Calculated properties

Q: What does a hydrogen-like model (on r²SCAN+rVV10's band mass) give for Na on Sr's site in Sr4Bi2O (I4mm) (remark: a hydrogen-like estimate)?
A: The defect's acceptor level, above the valence-band top is 0.01 eV and the defect's deepest level, from the nearer band edge is 0.01 eV.

Task: estimate the r²SCAN result for YAl₃C₃ (P6₃/mmc).
Answer: shear modulus 146 GPa and Young's modulus 340 GPa

Task: estimate the r²SCAN+U result for BaSrNiWO₆ (F4̄3m).
Answer: shear modulus 81 GPa and Young's modulus 205 GPa

Task: estimate the r²SCAN+rVV10 result for In2GeSe (I-42d).
Answer: shear modulus 22 GPa and Young's modulus 57 GPa

Q: What does HSE give for TiV₂N (P4/nmm)?
A: The theoretical band gap is 0.00 eV.

Task: estimate the r²SCAN result for Ba₂NbS₄ (I4/mmm).
Answer: elongation of the equilibrium shape 1, flatness of the equilibrium shape 1.218, share of the equilibrium shape on its main form of face 36 %, mean surface energy of the equilibrium shape 0.47 J/m² and formation energy of a 5 nm particle -1.822 eV per atom

Task: estimate the the study of adsorption in HSE06 (starting from r²SCAN's structures) result for a L12 Cu₃Au(111) slab.
Answer: adsorption energy of H by HSE06 -0.27 eV, adsorption energy of S by HSE06 -0.91 eV and adsorption energy of H less that of S by HSE06 0.64 eV

Task: estimate the RPBE result for a MnAl₂(001) slab (P4/mmm) (remark: on (001), nearest to Al).
Answer: barrier to splitting gaseous H2 in RPBE 0.478 eV and transition-state energy for splitting H2 in RPBE 0.48 eV

Task: estimate the r²SCAN result for TiWNi₆ (P4/mmm).
Answer: shear modulus 81 GPa and Young's modulus 217 GPa

Q: What does r²SCAN give for TaV₃C (Pnma)?
A: The surface energy of the lowest termination of the easiest face at the C-rich limit is 3.00 J/m².

Task: estimate the the study of doping limits (r²SCAN, against HSE06's band edges) result for CdGaSbTe (I2₁2₁2₁).
Answer: p-type doping limit above the valence-band top 0.12 eV and n-type doping limit below the conduction-band bottom -0.076 eV

Q: What does r²SCAN+rVV10 give for neutral Va(Si) in Rb₄SiS₄ (P4₂/nmc) (Si-rich)?
A: The formation energy is 5.10 eV.

Task: estimate the r²SCAN result for Ti3NbO (Pm-3m).
Answer: theoretical band gap 0.00 eV

Q: What does r²SCAN+rVV10 give for Mn3WO6 (R-3)?
A: The volume is 11.6 Å³ per atom.
In experiments on Mn3WO6 (R-3), the volume is 11.96 Å³/atom (diffraction).

Q: What does HSE give for SrNb₂O₆ (Pnma)?
A: The theoretical least direct gap is 4.44 eV and the theoretical band gap with spin-orbit coupling is 4.44 eV.
As measured, SrNb2O6 (P21/c) has a band gap of 4.18 eV (powder, UV-vis diffuse reflectance absorption edge).

Task: estimate the the study of doping limits (r²SCAN, against HSE06's band edges) result for monoclinic Lu₄Al₂O₉.
Answer: n-type doping limit below the conduction-band bottom 0.47 eV

Q: What does HSE give for HfSnO₄ (Cmmm)?
A: The volume is 12.3 Å³ per atom.

Task: estimate the r²SCAN result for Sr₇CoRh₈Te₈O₄₈ (P1).
Answer: density 5.44 g/cm³, energy above competing phases 36 meV/atom and cohesive energy 4.52 eV/atom

Q: What does r²SCAN give for Cu₁₆MnFe₈Si₇Se₃₂ (C2) (remark: the magnetic order is undecided)?
A: The largest atomic moment is 3.96 μB, the magnetisation is 0.00 T, the size of the spin polarisation at Fermi level is 0.00 % and the lead of parallel spins over the best other order is -26 meV per magnetic atom.

Task: estimate the r²SCAN result for ZrMoCr (Imma).
Answer: volume 17.2 Å³ per atom

Task: estimate the GGA-PBEsol result for a WCo(101̄3) slab (P6₃/mmc) (no spin).
Answer: surface energy 3.53 J/m²

Task: estimate the r²SCAN+rVV10 result for a Tb₅SiSe₅(101) slab (C2/m).
Answer: work function 3.46 eV

Q: What does HSE give for CaSn₄Te₅ (I4/mmm)?
A: The theoretical least direct gap is 0.59 eV and the theoretical band gap with spin-orbit coupling is 0.38 eV.

Q: What does r²SCAN give for MgTa₂N₃ (P6₃/mcm)?
A: The shear modulus is 220 GPa and the Young's modulus is 529 GPa.